As measured, Rb2TeBr6 (Fm-3m) has a = 10.713 Å (X-ray diffraction). cubic Rb2TeBr6 was studied in r2SCAN, where its cell parameter a equals 10.867 angstrom.
In the lab, K2Cd(CN)4 (Fd-3m) shows a = 12.84 Å (spinel). cyanospinel K2Cd(CN)4 was studied in RPBE, where its cell parameter a equals 13.376 angstrom.
Within vdW-DF-cx, scheelite-type BaMoO4 [I41/a, No. 88] is found to have an elastic constant C33 of 84.4 GPa, an elastic constant C44 of 28.3 GPa and an elastic constant C66 of 34.8 GPa.
orthorhombic CsYHgSe3 [Cmcm, No. 63] was studied in HSE06, where its enthalpy of formation equals -1.42 eV per atom.
In experiments on TaCl5 (C2/m), the formation enthalpy is -859 kJ/mol, or -1.484 eV/atom (monoclinic, 298 K). monoclinic TaCl5 [C2/m, No. 12] was studied in optB88-vdW, where its enthalpy of formation equals -1.60 eV per atom.
As measured, Tb (P63/mmc) has a volume of 31.97 Å³/atom (diffraction). Within B3LYP, hcp Tb is found to have a V/N of 34.0 Å³ per atom.
inverse spinel NiFe2O4 [Imma] was studied in revPBE, where its cell parameter a equals 5.949 angstrom, its b-axis lattice constant equals 5.973 angstrom and its lattice parameter c equals 8.357 angstrom.
Within QSGW with the vertex, AsSeI [P21/c] (on the r2SCAN+rVV10 structure) is found to have a calculated direct band gap of 2.40 eV.
Measurements on Hf2InC (P63/mmc) find a = 3.308 Å (powder, X-ray diffraction). Within rev-vdW-DF2, Hf2InC MAX phase [P63/mmc, No. 194] is found to have a cell parameter a of 3.310 angstrom and a lattice parameter c of 14.761 angstrom.
berthierite (FeSb2S4) [Pnma, No. 62] was studied in r2SCAN+D4, where its spin contribution to the Fe magnetic moment equals 3.35 μ_B.
Experimentally, CsH2PO4 (P21/m) has a volume of 14.67 Å³/atom (diffraction). Within HSE06+D3, paraelectric CsH2PO4 is found to have a V/N of 14.1 Å³ per atom.
Within PBE, cubic Li2Pd3B [P4332, No. 212] is found to have an enthalpy of formation of -0.46 eV per atom.